First-principles data

PET-OMat-S (machine-learned potential) run on Mn2FePdNi2 in P3m1 (remark: without LO-TO splitting) finished: highest Γ-point phonon frequency = 255 1/cm
PET-OMAD-S (machine-learned potential) run on trigonal In2AlN2Sb in P3m1, trigonal (remark: without LO-TO splitting) finished: highest Γ-point phonon frequency = 740 1/cm
PBEsol run on UPt2Al3 in P6/mmm (remark: not the ground state; without LO-TO splitting) finished: highest Γ-point phonon frequency = 488 1/cm
PET-OMat-S (machine-learned potential) run on cubic MnPd2Sb in Fm-3m, cubic, in the MnNi2Sb lattice (remark: without LO-TO splitting) finished: highest Γ-point phonon frequency = 251 1/cm
PET-OMat-S+D3(BJ) (machine-learned potential) run on tetragonal ZrSiS in P4/nmm, tetragonal, biaxially strained by -3% in the (110) plane (remark: without LO-TO splitting) finished: highest Γ-point phonon frequency = 432 1/cm; vs observed: unstrained ZrSiS (tetragonal PbFCl-type, P4/nmm): highest zone-centre phonon = 347 cm⁻¹ (single crystal, 300 K, Raman spectroscopy)
MACE-MPA-0 (machine-learned potential) run on orthorhombic NbCoNi in Cmcm, orthorhombic (remark: without LO-TO splitting) finished: highest Γ-point phonon frequency = 275 1/cm
PBEsol run on tetragonal Pb2ZnSeTe2 in I4/mmm, tetragonal (remark: without LO-TO splitting) finished: highest Γ-point phonon frequency = 205 1/cm
HSE06 run on rhombohedral SrRuCuZn in R3m, rhombohedral (remark: without LO-TO splitting) finished: highest Γ-point phonon frequency = 236 1/cm